Computed values

## ferroelectric BaAl2O4
r2SCAN meta-GGA results
cell volume per atom: 14.9 A^3/atom
experimental value: volume 14.95 Å³/atom (diffraction)

## CeSn3 (Pm-3m)
r2SCAN meta-GGA results
cell volume per atom: 26.6 A^3/atom
experimental value: volume 26.14 Å³/atom (diffraction)

## Zn2NiTa2O8 (C2/c)
r2SCAN meta-GGA results
cell volume per atom: 11.0 A^3/atom

## Ba3Ti2O7 (I4/mmm)
r2SCANh results
cell volume per atom: 14.2 A^3/atom

## BaTe3 (P-421m)
r2SCAN+rVV10 results
cell volume per atom: 35.0 A^3/atom

## Sr2GaGeP (P21/m)
r2SCAN meta-GGA results
cell volume per atom: 28.5 A^3/atom

## Li2BeSiO4 (Pc)
HSE06 hybrid DFT results
cell volume per atom: 8.8 A^3/atom
experimental value: volume 8.88 Å³/atom (diffraction)

## SrIrSnH2 (P63/mmc)
r2SCAN meta-GGA results
cell volume per atom: 16.5 A^3/atom